Formula  Space group  Case  observed  Method  Average volume per atom [Å³ per atom]
Ga₂AlSbAs₂  #21  -  -  DFT (r2SCAN)  20.3
Ba₃SeTe₂  #164  -  -  MACE-MPA-0 (machine-learned potential)  41.9
Cs₃KAu₂AsP  #6  ε_biax = +2% in the (001) plane  -  PET-OMat-S (machine-learned potential)  36.9
MoSSe  #11  -  -  r²SCAN+rVV10  19.7
TaNb2B6  R-3m  -  -  DFT-LDA  8.9
stannite copper zinc germanium sulfide  -  ε_biax = -1% in the (001) plane  -  DFT (PBEsol)  18.0
CoIrSi4  R-3m  -  -  DFT (r2SCAN)  13.8
Ti₃CO₈  #1  -  -  HISS  19.1
Ga₂Al₃P₂Sb₃  #160  pressurized to 6 GPa  -  DFT-LDA  22.8
InAl₂BN₄  #111  -  -  DFT (r2SCAN)  10.3
Mg₂STe  #160  -  -  DFT (PBEsol)  27.5
4H-silicon carbide  -  ε_biax = -3.6% in the (0001) plane  unstrained SiC (R3m): volume = 10.33 Å³/atom (diffraction)  DFT-LDA  9.6
Ti3N4  R-3m  -  -  DFT (PBEsol)  9.7
LaY2LuO6  P3m1  -  -  DFT-LDA  13.3
CdZn₃S₄  #160  pressurized to 0.5 GPa  -  SevenNet-0 (machine-learned potential)  21.5
CsZnTlF₄  #107  -  -  SevenNet-0 (machine-learned potential)  19.4
InBPSb  #160  -  -  DFT (r2SCAN)  21.5
Nb5Ti  C2/m  -  -  hybrid DFT (HSE06)  17.7
zinc-blende indium nitride  -  pressurized to 7.5 GPa  InN (P63mc) at ambient pressure: volume = 15.39 Å³/atom (diffraction)  PET-OMat-S (machine-learned potential)  15.2
MgScNO  #123  uniaxially strained by -1.2% along [001]  -  SCAN  10.5
Ge3Pb3C2  Cm  -  -  DFT (PBEsol)  20.9
MoN2  P-6m2  +1.5% biaxial strain in the (0001) plane  -  DFT-LDA  9.4
Ga₂SbSe₄  #87  -  -  DFT (PBEsol)  25.0
Ni₃Ag  #221  -  -  TPSS  12.1